DFT results

Calculations on γ-CuTi (-0.75% axial strain in the [110] direction) with DFT (PBEsol) yield a V/N of 13.8 A^3/atom. As measured, unstrained CuTi (P4/nmm) has a volume of 14.22 Å³/atom (diffraction).
Calculations on monoclinic NiPt$_{7}$GeSi$_{7}$ (Pm, monoclinic) (+2.4% axial strain in the [010] direction) with r2SCAN+rVV10 yield a V/N of 14.9 A^3/atom.
Calculations on rhombohedral BiSbSe$_{3}$ (R3m, rhombohedral) with PBE+D3(BJ) yield a V/N of 27.2 A^3/atom.
With DFT (PBE), we obtain for trigonal In$_{6}$PAs$_{3}$Sb$_{2}$ (P3m1, trigonal) a V/N of 25.1 A^3/atom.
With DFT (PBEsol), we obtain for Hf3Al3C5 (P63/mmc) (+1% biaxial strain in the (0001) plane) a V/N of 11.9 A^3/atom.
With DFT (r2SCAN), we obtain for ZrTaNb4N6 (C2/m) (-1% biaxial strain in the (100) plane) a V/N of 10.9 A^3/atom.
Calculations on SiGe (Ama2) with Tersoff (force field) yield a V/N of 21.3 A^3/atom.
Calculations on rhombohedral Al$_{2}$GaInO$_{6}$ (R3, rhombohedral) (pressure: 4 GPa) with PET-OMat-S (machine-learned potential) yield a V/N of 9.9 A^3/atom.
Calculations on InAlNAs (R3m) with PET-MAD-S 1.6 (machine-learned potential) yield a V/N of 17.5 A^3/atom.
Calculations on trigonal InCuAgPd$_{3}$ (P3m1, trigonal) with DFT (PBE) yield a V/N of 16.0 A^3/atom.
Calculations on Al3PAsSb (Imm2) with BLYP yield a V/N of 25.6 A^3/atom.
With DFT (r2SCAN), we obtain for CuGaSiO₄ (Cc, #9) (biaxially strained by +0.5% in the (001) plane) a V/N of 11.3 A^3/atom.
Calculations on rhombohedral Mn$_{3}$MgLi$_{2}$O$_{8}$ (R$\bar{3}$m, rhombohedral) with DFT (PBE) yield a V/N of 10.1 A^3/atom.
With EAM (force field), we obtain for hexagonal Al$_{7}$Ag (P$\bar{6}$m2, hexagonal) a V/N of 17.0 A^3/atom.
With RPBE, we obtain for tetragonal CuNaSe (P4/nmm, tetragonal) (-1.2% axial strain in the [110] direction) a V/N of 20.6 A^3/atom. In the lab, unstrained CuNaSe (P4/nmm) shows a volume of 19.11 Å³/atom (diffraction).
Calculations on orthorhombic NiMo$_{2}$VSi$_{2}$ (Pmma, orthorhombic) with DFT (PBE) yield a V/N of 13.5 A^3/atom.
Calculations on KCdSb (P4/nmm) (-0.75% uniaxial strain along [110]) with DFT (r2SCAN) yield a V/N of 32.1 A^3/atom.
With DFT (PBEsol), we obtain for MoSi₆VZr (P2) a V/N of 14.0 A^3/atom.
With SevenNet-l3i5 (machine-learned potential), we obtain for RbKCd2F6 (P4/mmm) a V/N of 18.0 A^3/atom.
With DFT (LDA), we obtain for rhombohedral MoSTe (R3m, rhombohedral) ((0001) biaxial strain, ε = -1.6%) a V/N of 19.6 A^3/atom.
With revPBE+D3(BJ), we obtain for spinel Sn3N4 (Fd-3m) a V/N of 13.4 A^3/atom.
Calculations on CoNiSe2 (P-3m1) (at 2.5 GPa) with DFT (PBEsol) yield a V/N of 14.1 A^3/atom.
With DFT (PBE), we obtain for hexagonal zinc monoselenide a V/N of 23.7 A^3/atom. Experiment gives it a volume of 22.39 Å³/atom (diffraction).
With DFT (LDA), we obtain for monoclinic SnBaS$_{2}$ (P2$_{1}$/c, monoclinic) ((010) biaxial strain, ε = +2%) a V/N of 27.8 A^3/atom. In the lab, unstrained SnBaS2 (P21/c) shows a volume of 28.57 Å³/atom (diffraction).
With DFT (r2SCAN), we obtain for rhombohedral elemental antimony a V/N of 31.6 A^3/atom. In the lab, it shows a volume of 29.96 Å³/atom (4 K, diffraction).
Calculations on orthorhombic Ti$_{2}$Hf$_{2}$CN$_{3}$ (Pmm2, orthorhombic) with DFT (PBE) yield a V/N of 10.9 A^3/atom.
Calculations on moissanite-6H (carborundum) with GFN1-xTB (tight binding) yield a V/N of 11.3 A^3/atom. Experiment gives SiC (P63mc) a volume of 10.36 Å³/atom (6-layer polytype, diffraction).
With DFT (PBEsol), we obtain for monoclinic PdCo$_{6}$ (C2/m, monoclinic) ((100) biaxial strain, ε = -2%) a V/N of 10.9 A^3/atom.
Calculations on sodalite-type magnesium monoxide with SevenNet-0 (machine-learned potential) yield a V/N of 15.0 A^3/atom. In the lab, MgO (Fm-3m) shows a volume of 9.33 Å³/atom (298 K, diffraction).
Calculations on tetragonal AlPO$_{4}$ (aluminium orthophosphate) (I$\bar{4}$, tetragonal) with PBE+D3(BJ)-ATM yield a V/N of 15.1 A^3/atom. In the lab, AlPO4 (P3121) shows a volume of 12.89 Å³/atom (diffraction).
With SevenNet-l3i5 (machine-learned potential), we obtain for cubic ScRuLa$_{2}$O$_{6}$ (Fm$\bar{3}$m, cubic) a V/N of 13.1 A^3/atom.
With PET-OMat-S+D3(BJ) (machine-learned potential), we obtain for Zn4Te2SSe (Amm2) a V/N of 24.5 A^3/atom.